Computed values

YSc2InN4 [C2/m, monoclinic] / optB86b-vdW / calculated largest energy gap near the Fermi level: 0.773 eV / calculated HOMO-LUMO gap: 0.773 eV
Cd4ZnS4Se [Cm, monoclinic] / HSE06 / calculated largest energy gap near the Fermi level: 2.114 eV / calculated HOMO-LUMO gap: 2.114 eV
MgCdIn4O8 [R3m, rhombohedral] / SOGGA / calculated largest energy gap near the Fermi level: 0.476 eV / calculated HOMO-LUMO gap: 0.476 eV
kyanite (Al2SiO5) [P-1] / RS-DDH / calculated largest energy gap near the Fermi level: 9.377 eV / calculated HOMO-LUMO gap: 9.377 eV; vs measured: band gap = 9.4 eV (kyanite, 300 K, normal-incidence specular reflectance)
In7P6As [Cm, monoclinic], Sb dopant on a P site (site 6 of 6), dopant: Sb, 5.56% / HSE06 / calculated largest energy gap near the Fermi level: 1.114 eV / calculated HOMO-LUMO gap: 1.114 eV
GaAlTeSe [P3m1, trigonal], neutral antisite Se on the Ga sublattice (next to 1 Al and 3 Te), 48 atoms/cell / DD-PBE0 (remark: doubtful: the run may have ended in a false, metastable or unconverged electronic or spin state) / calculated largest energy gap near the Fermi level: 0.514 eV / calculated HOMO-LUMO gap: 0.000 eV / cell spin magnetic moment: 0.500 μ_B / maximum atom-resolved spin moment: 0.196 μ_B
mercury(II) cyanamide [P21/c, monoclinic], Zn dopant on a Hg site, dopant: Zn, 12.5% / M08-HX / calculated largest energy gap near the Fermi level: 5.541 eV / calculated HOMO-LUMO gap: 5.541 eV
delafossite copper gallium oxide [R-3m, rhombohedral], Mo dopant on a Ga site, dopant: Mo, 25% / evGW@r2SCAN / calculated largest energy gap near the Fermi level: 2.243 eV / calculated HOMO-LUMO gap: 2.243 eV; vs measured: undoped CuGaO2 (R-3m): band gap = 2.55 eV (powder, optical absorption)
K2Hg2SO3Cl4 [P21/m, monoclinic], neutral antisite S on the Hg sublattice (next to 2 Cl), 24 atoms/cell / PBEsol (remark: doubtful: the moment doesn't fit the electron count, so bands are partly filled on this k-mesh) / calculated largest energy gap near the Fermi level: 0.928 eV / calculated HOMO-LUMO gap: 0.000 eV
Sc4In2AlN7 [Imm2, orthorhombic], neutral missing N atom (site 2 of 7), 28 atoms/cell / TPSSh (remark: doubtful: the moment doesn't fit the electron count, so bands are partly filled on this k-mesh) / calculated largest energy gap near the Fermi level: 1.010 eV / calculated HOMO-LUMO gap: 0.000 eV / cell spin magnetic moment: 0.851 μ_B / maximum atom-resolved spin moment: 0.138 μ_B
calcium pyrotantalate [Fd-3m, cubic], C dopant on an O site (next to 4 Ca), site fraction 1/28 / HSE06 / calculated largest energy gap near the Fermi level: 1.478 eV / calculated HOMO-LUMO gap: 1.478 eV / cell spin magnetic moment: 2 μ_B
Al7P4As3 [Cm, monoclinic] / HSE06 / calculated largest energy gap near the Fermi level: 2.082 eV / calculated HOMO-LUMO gap: 2.082 eV